PBE predicts that lanthanum substituting for strontium in cubic strontium titanium trioxide (dopant: La, 25%) has a cell parameter a of 3.944 Å, a ⟨d_NN⟩ (dopant site, 12-fold coordination) of 2.754 Å and a relative variation of the volume per atom of 0.422 %.
r2SCAN predicts that InNa3O2 (Pmmm) has a cell parameter a of 3.368 Å, a b-axis lattice constant of 4.419 Å and a lattice parameter c of 6.853 Å.
PBE predicts that indium substituting for germanium in cubic ordered Ge0.125Sn0.875 (P-43m) (substitution level 1/4) has a cell parameter a of 6.565 Å, a ⟨d_NN⟩ (dopant site, 4-fold coordination) of 2.854 Å and a relative variation of the volume per atom of 0.826 %.
PBE gives α-anhydrous cadmium sulfate a cell parameter a of 6.589 Å, a b-axis lattice constant of 4.856 Å and a lattice parameter c of 4.887 Å. As measured, it has a = 6.558, b = 4.698, c = 4.719 Å (diffraction, on the paper's own axes).
r²SCAN+D3(BJ) gives monoclinic TaMoSe4 (Cm) a cell parameter a of 12.89 Å, a b-axis lattice constant of 3.386 Å, a lattice parameter c of 5.877 Å, a mass density of 7.766 g cm⁻³, an average nearest-neighbor distance ⟨d_NN⟩ of 2.550 Å and a cell angle beta (conventional cell) of 98.72 degrees.
PBE predicts that hexagonal Na2InPb (P63/mmc) has a cell parameter a of 5.373 Å, a lattice parameter c of 10.09 Å, a mass density of 4.847 g cm⁻³, an average nearest-neighbor distance ⟨d_NN⟩ of 3.215 Å and an average distance between In and its 3 nearest neighbours of 3.102 Å.
PBE+D3(BJ) gives Pb substituting for Sb in Sb2S3 (R-3m) (under -0.5% of biaxial strain in the (0001) plane, 25% Pb) a cell parameter a of 3.863 Å, a lattice parameter c of 26.91 Å, a ⟨d_NN⟩ (dopant site, 6-fold coordination) of 2.871 Å and a relative variation of the volume per atom of -1.538 %.
PBEsol predicts that Heusler MnNi2Sb has a cell parameter a of 5.969 Å. Experiment gives it a = 6.013 Å (Cu2AlMn type (L21)).
PBEsol gives WMo3N4 (Fmm2) a cell parameter a of 5.668 Å, a b-axis lattice constant of 5.688 Å and a lattice parameter c of 9.858 Å.
PBE predicts that orthorhombic Sn2GeSiO8 (Cmmm) has a cell parameter a of 6.427 Å, a b-axis lattice constant of 6.566 Å and a lattice parameter c of 6.071 Å.
rev-vdW-DF2 predicts that Bi substituting for Ge (site 2 of 2) in ScGe2SbTe5 (P3m1) (1 in 8) has a cell parameter a of 4.239 Å, a lattice parameter c of 17.12 Å, a ⟨d_NN⟩ (dopant site, 6-fold coordination) of 3.134 Å and a relative variation of the volume per atom of 1.517 %.
PBEsol gives AgO4I (I-42m) a cell parameter a of 5.125 Å, a lattice parameter c of 7.034 Å, a mass density of 5.371 g cm⁻³, an average nearest-neighbor distance ⟨d_NN⟩ of 1.899 Å and a minimum atomic pair distance r_min of 1.808 Å. In the lab, AgO4I (I41/a) shows a density of 5.57 g/cm³.
PBEsol predicts that phosphorus substituting for silicon (site 1 of 2) in 4H-carborundum (P63mc) ((0001)-oriented, in-plane biaxial strain of +1%, 1 of 16 sites doped) has a cell parameter a of 3.110 Å, a lattice parameter c of 10.03 Å, a ⟨d_NN⟩ (dopant site, 4-fold coordination) of 1.846 Å and a relative variation of the volume per atom of -0.508 %.
PBE gives germanium substituting for aluminum in rhombohedral In3BiAlSb3 (R3m) (substitution level 1/4) a cell parameter a of 4.674 Å, a lattice parameter c of 45.60 Å, a ⟨d_NN⟩ (dopant site, 4-fold coordination) of 2.824 Å and a relative variation of the volume per atom of 0.650 %.
PBE predicts that trigonal CuSi2P3 (P3m1) has a cell parameter a of 3.753 Å and a lattice parameter c of 9.095 Å.
PBEsol gives α-ZrSi (Pnma) a cell parameter a of 6.942 Å, a b-axis lattice constant of 3.774 Å and a lattice parameter c of 5.276 Å. In the lab, it shows a = 6.968, b = 3.778, c = 5.291 Å (diffraction, on the paper's own axes).
PBEsol predicts that BiP6 (P-1) has a cell parameter a of 3.468 Å, a b-axis lattice constant of 5.628 Å, a lattice parameter c of 7.174 Å, a mass density of 5.077 g cm⁻³, an average nearest-neighbor distance ⟨d_NN⟩ of 2.354 Å and an average distance between Bi and its 6 nearest neighbours of 2.894 Å.
r2SCAN predicts that alpha-quartz germanium(IV) oxide (P3121) has a cell parameter a of 4.988 Å and a lattice parameter c of 5.680 Å. When GeO2 (P3121) is measured, a = 4.985, c = 5.648 Å (trigonal).
PBE gives η-AuSn4 (Ccce) a cell parameter a of 6.598 Å, a b-axis lattice constant of 11.96 Å, a lattice parameter c of 6.645 Å, a mass density of 8.512 g cm⁻³, an average nearest-neighbor distance ⟨d_NN⟩ of 2.911 Å and a minimum atomic pair distance r_min of 2.911 Å. Experimentally, AuSn4 (Ccce) has a = 6.516 Å (298 K, Bond X-ray diffractometry, on the paper's own axes). Experimentally, AuSn4 (Aea2) has a density of 8.931 g/cm³ (297.8 K, specific gravity of alloy at this composition).
PBE predicts that chlorine substituting for oxygen (next to 1 Hf and 1 Ti) in orthorhombic Pb2HfTiO6 (Pmm2) (dopant: Cl, 8.33%) has a cell parameter a of 4.021 Å, a b-axis lattice constant of 9.603 Å, a lattice parameter c of 3.990 Å, a ⟨d_NN⟩ (dopant site, 2-fold coordination) of 2.717 Å and a relative variation of the volume per atom of 10.57 %.
PBE+D3(BJ) predicts that monoclinic ordered InSe0.5S0.5 (Cm) has a cell parameter a of 16.59 Å, a b-axis lattice constant of 3.958 Å, a lattice parameter c of 6.855 Å, a mass density of 5.080 g cm⁻³, an average nearest-neighbor distance ⟨d_NN⟩ of 2.569 Å and a cell angle beta (conventional cell) of 98.36 degrees.
PBEsol predicts that In substituting for Ga (site 1 of 3) in Ga3Al3P2As4 (P3m1) (1 in 9) has a cell parameter a of 3.963 Å, a lattice parameter c of 19.58 Å, a ⟨d_NN⟩ (dopant site, 4-fold coordination) of 2.566 Å and a relative variation of the volume per atom of 1.252 %.
r2SCAN gives tetragonal TiTaNbC3 (I4mm) a cell parameter a of 3.137 Å and a lattice parameter c of 13.28 Å.
LDA gives hexagonal In2GaAlO6 (P-6m2) a cell parameter a of 3.259 Å and a lattice parameter c of 11.86 Å.
PBE predicts that hexagonal MnZn3 (P63/mmc) has a cell parameter a of 5.483 Å, a lattice parameter c of 4.342 Å, a mass density of 7.376 g cm⁻³, an average nearest-neighbor distance ⟨d_NN⟩ of 2.678 Å and a minimum atomic pair distance r_min of 2.678 Å. As measured, it has a = 2.75 Å (ε', Ni3Sn type, hcp subcell, metastable quenched phase).
PBEsol predicts that oxygen substituting for hydrogen (site 3 of 3) in orthorhombic Ba2CuH6 (Cmce) (dopant: O, 4.17%) has a cell parameter a of 14.38 Å, a b-axis lattice constant of 5.758 Å, a lattice parameter c of 5.758 Å, an avg. dopant–NN distance of 1.936 Å and a relative variation of the volume per atom of 0.911 %.
r2SCAN predicts that boron substituting for carbon in β-salt of tartar (dopant: B, 8.33%) has a cell parameter a of 5.600 Å, a b-axis lattice constant of 10.06 Å, a lattice parameter c of 6.753 Å, a ⟨d_NN⟩ (dopant site, 3-fold coordination) of 1.358 Å and a relative variation of the volume per atom of 0.398 %.
PBE gives Hg4SeTe3 (R3m) a cell parameter a of 4.644 Å and a lattice parameter c of 45.41 Å.
PBEsol gives cubic rubidium trifluorocadmate a cell parameter a of 4.419 Å. In the lab, it shows a = 4.398 Å (cubic perovskite, x-ray diffraction).
r2SCAN gives lead substituting for niobium (site 1 of 3) in monoclinic HfTa2Nb3N6 (Pm) (substitution level 1/6) a cell parameter a of 3.043 Å, a b-axis lattice constant of 5.620 Å, a lattice parameter c of 8.012 Å, a ⟨d_NN⟩ (dopant site, 6-fold coordination) of 2.452 Å and a relative variation of the volume per atom of 4.006 %.
PBEsol predicts that vanadium substituting for tungsten in monoclinic ordered W0.5Mo0.5O3 (Pc) (substitution level 1/4) (remark: doubtful: the cells may differ in a second way, such as a distortion that only some of them made, so their differences needn't come from the stated change) has a cell parameter a of 5.458 Å, a b-axis lattice constant of 5.497 Å, a lattice parameter c of 7.378 Å, a ⟨d_NN⟩ (dopant site, 6-fold coordination) of 1.917 Å and a relative variation of the volume per atom of 2.725 %.
PBEsol gives monoclinic Ge2BiSbSe5 (Cm) a cell parameter a of 12.65 Å, a b-axis lattice constant of 5.686 Å, a lattice parameter c of 8.987 Å, a mass density of 6.139 g cm⁻³, an average nearest-neighbor distance ⟨d_NN⟩ of 2.641 Å and an average distance between Sb and its 6 nearest neighbours of 2.860 Å.